Computed values

Task: estimate the DFT-PBEsol result for Ni2GeSi (space group Pmm2) (+1.6% uniaxial strain along [001]).
Answer: distance from Ni to its farthest first-shell neighbor 2.705 Å and average transverse strain -0.470 %

Task: estimate the r2SCAN+D3(BJ) result for GaBiSe2Te (space group P3m1) (at 0.5 GPa).
Answer: density of states N(E) averaged over approximately EF ± 0.4 eV 0.185 states/eV per atom

Task: estimate the optB88-vdW result for Ba2ZrRuO6 (space group Fm-3m).
Answer: density of states N(E) averaged over approximately EF ± 0.2 eV 0.277 states/eV per atom, spin polarization around the Fermi energy -92.44 % and maximum local spin moment 1.334 μ_B

Q: What does SevenNet-0 (machine-learned potential) give for yttrium iridium gallium antimonide (Y3Ir2Ga2Sb2) (space group C2/m)?
A: The formation energy is -0.80 eV per atom.

Q: What does DFT-PBE give for calcium lead titanium oxide (CaPbTi2O6) (space group P4mm)?
A: The formation energy is -2.70 eV per atom.

Q: What does PBEsol+SOC give for diamond cubic tin?
A: The cell volume per atom is 34.9 Å^3/atom.
When it is measured, the volume is 34.19 Å³/atom (diffraction).

Q: What does DFT (LDA) give for niobium disulfide (NbS2) (space group P-3m1)?
A: The density of states N(E) averaged over approximately EF ± 0.2 eV is 0.537 states/eV per atom and the average band velocity magnitude at EF is 4.908 10⁵ m/s.

Task: estimate the PW91 result for zirconium titanium nitride (ZrTi2N3) (space group P-3m1).
Answer: density of states N(E) averaged over approximately EF ± 0.2 eV 0.363 states/eV per atom

Q: What does DFT-r2SCAN give for scandium yttrium nitride (Sc6YN7) (space group R-3m) (remark: doubtful: it includes the strain energy of another functional's geometry)?
A: The formation energy is -2.16 eV per atom.

Task: estimate the DFT (LDA) result for CaF2-type cobalt disilicide.
Answer: lowest optical phonon frequency at Γ (imaginary shown as negative) 345.3 1/cm

Q: What does PBE0@PBE give for strontium calcium zirconium oxide (SrCaZr2O6) (space group Imm2) (at 15 GPa)?
A: The computed direct gap Eg,dir is 6.527 eV.

Task: estimate the rSCAN result for inverse perovskite InTi3C.
Answer: formation energy -0.67 eV per atom